1. magnesium fluorosilicate (space group Fm$\bar{3}$m, cubic): MS0 formation energy from the elements -3.33 eV/atom
2. BaSrLaHfO6 (space group Cm): MACE-MPA-0 (machine-learned potential) (remark: doubtful: the cell and its end members may not have kept one structure) enthalpy of mixing ΔH$_{mix}$ from the C2/m end members Ba$_2$LaHfO$_6$ and Sr$_2$LaHfO$_6$ 3.759 meV per atom
3. Cs$_3$Ag$_3$Sb$_2$ (space group R$\bar{3}$m, rhombohedral): PET-OMAD-S (machine-learned potential) atomic volume 35.6 Å³ per atom
4. GeSi5N8 (space group F-43m), at 2 GPa: PET-OMAD-S (machine-learned potential) atomic volume 8.5 Å³ per atom
5. PtS$_2$Cl$_2$ (space group C2/m, monoclinic): LDA (VWN) (remark: doubtful) hole effective mass m$_h$* harmonically averaged over directions 0.481 m0
6. Pd$_3$In (space group Pm$\bar{3}$m, cubic), -0.75% biaxial strain in the (111) plane: LDA atomic volume 15.1 Å³ per atom
7. Ba3CaTa2O9 (space group P-3m1), +4.5% shear strain between [1-100] and [11-20]: r2SCAN+SOC E$_{strained}$ − E$_{unstrained}$ 7.757 meV per atom, shear stress σ$_s$ 3.754 GPa
8. RbIrF6 (space group R-3m): WC formation energy from the elements -1.94 eV/atom
9. VRh$_2$Ag (space group Ama2, orthorhombic): PET-OMat-S (machine-learned potential) isotropic shear modulus μ (Hill approximation) 68.82 GPa, Hill-averaged Young's modulus 182.4 GPa, Poisson's ratio (Voigt–Reuss–Hill average) 0.325, v$_L$ (polycrystal) 5.060 km s⁻¹, transverse acoustic velocity v$_T$ in polycrystalline form 2.577 km s⁻¹, Debye temperature from elastic constants 351.7 K
10. Ta3VPt4Al4 (space group P-43m): HSE06 calculated density 11.52 g/cm3, mean nearest-neighbour (NN) spacing 2.577 Å, unit-cell parameter a 5.979 Å, average bond length from Ta to its 4 closest atoms 2.601 Å, average bond length from V to its 4 closest atoms 2.554 Å
11. YPt2Pd (space group P4/mmm): PET-OMat-S (machine-learned potential) isotropic shear modulus μ (Hill approximation) 63.38 GPa, Hill-averaged Young's modulus 166.9 GPa, c$_{11}$ 206.9 GPa, c$_{12}$ 122.2 GPa, c$_{13}$ 122.9 GPa, c$_{33}$ 218.2 GPa
12. NbIr (space group Cmmm): MACE-MPA-0 (machine-learned potential) atomic volume 16.3 Å³ per atom [experiment: NbIr (P4/mmm): volume = 15.67 Å³/atom (diffraction)]
13. HfPdGe (space group F$\bar{4}$3m, cubic), on the lattice of TiPdGe: PET-OMat-S (machine-learned potential) (remark: without LO-TO splitting) top zone-centre optical mode 230 cm-1
14. Ti$_2$AuZn (space group I4/mmm, tetragonal): PBEsol (remark: without LO-TO splitting) top zone-centre optical mode 281 cm-1
15. Ca$_2$Ir (space group Fm$\bar{3}$m, cubic): LDA DOS near E$_F$ (about ±0.2 eV) 0.793 states/eV per atom, ⟨v$_F$⟩ 3.853 10⁵ m/s
16. RbScSbH (space group P3m1): HSE06 calculated E$_g$^dir 2.477 eV